Compound & Symmetry & System & expt. & Method & Bulk modulus [GPa] \\
\hline
barium iridium oxide (Ba2IrO4) & P2/m, monoclinic & - & - & PBEsol & 80 \\
Mg2Cd2S3Se & P4/mmm, tetragonal & - & - & MACE-MPA-0 (machine-learned potential) & 71 \\
Mg3ZnO4 & Cmmm & on the lattice of Mg3MnO4 & - & PBEsol & 147 \\
ZrGeO4 & Cmmm, orthorhombic & - & ZrGeO4 (I41/a): bulk modulus = 238 GPa (high-pressure angle-dispersive powder X-ray diffraction) & LDA & 239 \\
rhombohedral CoLa2MnO6 & - & - & - & PBEsol & 180 \\
Y-Cu-Al compound YCu3Al2 & Cmmm, orthorhombic & - & - & PET-OMat-S (machine-learned potential) & 99 \\
uranium silver phosphide (UAgP2) & I4/mmm, tetragonal & - & - & PBEsol & 117 \\
iron hydride (FeH3) & Pm-3m, cubic & - & - & WC & 226 \\
scandium nitride (Sc6N) & P-31m, trigonal & - & - & MACE-MPA-0 (machine-learned potential) & 59 \\
Sc3PtAu2 & P4/mmm & on the lattice of Sc3PtNi2 & - & r²SCAN & 224 \\
yttrium platinum silicide (YPt2Si) & P6_3/mmc, hexagonal & - & - & PET-OMat-S (machine-learned potential) & 135 \\
Ti-Cu-Al compound Ti4CuAl & P4/mmm, tetragonal & - & - & MACE-MPA-0 (machine-learned potential) & 127 \\
CaRhO6Br & P312, trigonal & - & - & r²SCAN & 113 \\
VPt3 & Pm-3m & - & - & r²SCAN & 251 \\
rubidium calcium magnesium antimonide (Rb2CaMgSb2) & P-4m2, tetragonal & constrained to the Rb2CaMgBi2 lattice & - & r²SCAN & 16 \\
vanadium tungsten antimonide (V3W3Sb2) & R32, rhombohedral & - & - & SevenNet-l3i5 (machine-learned potential) & 211 \\